Calculated properties

Experimentally, GaAlO3 (alloy, R-3c) has a band gap of 6.45 eV (film, XPS energy-loss onset). We ran PBEsol+D3(BJ) on a rhombohedral GaAlO3(11-20) slab in R3c, no. 161 (7.3 Å slab) and found that its theoretical minimum direct band gap is 2.281 eV.
Measurements on bulk BAs (F-43m) find a smallest direct gap of 4.12 eV (298 K, ellipsometry). When a zinc-blende BAs(110) slab (15.3 Å slab) is calculated with PBE+D3, the theoretical minimum direct band gap is 1.448 eV.
In the lab, AlN (F-43m) shows a smallest direct gap of 5.93 eV (film, spectroscopic ellipsometry). We ran GLLB-SC on layered hexagonal AlN and found that its theoretical minimum direct band gap is 5.124 eV.
Measurements on bulk PbSeO3 (P21/m) find a band gap of 3.17 eV. When a 2D sheet of molybdomenite (PbSeO3) (2 ML) is calculated with HSE06@PBE, the theoretical minimum direct band gap is 4.322 eV.
Measurements on Sn3SSe5 (alloy, P-3m1) find an optical gap of 1.41 eV (300 K, piezoreflectance). We ran rev-vdW-DF2 on monoclinic Sn3SSe5 in Cm, no. 8 and found that its theoretical minimum direct band gap is 0.634 eV.
Experimentally, bulk SnS2 (CdI2 type (C6), P-3m1) has a smallest direct gap of 2.88 eV (direct transition, optical absorption). When a 2D sheet of 2H-SnS2 in P-3m1, no. 164 (4 ML) is calculated with PBE0@PBE, the theoretical minimum direct band gap is 3.181 eV.
When MgZnO2 (alloy, P63mc) is measured, the band gap is 4.5 eV (film). When the (11-20) surface of MgZnO2 in R-3m (9.1 Å film) is calculated with PBE0@PBE, the theoretical minimum direct band gap is 3.508 eV.
Experiment gives ZnTe (F-43m) a band gap of 2.26 eV (cubic, 300 K). When zinc-blende ZnTe is calculated with WC, the theoretical minimum direct band gap is 0.997 eV.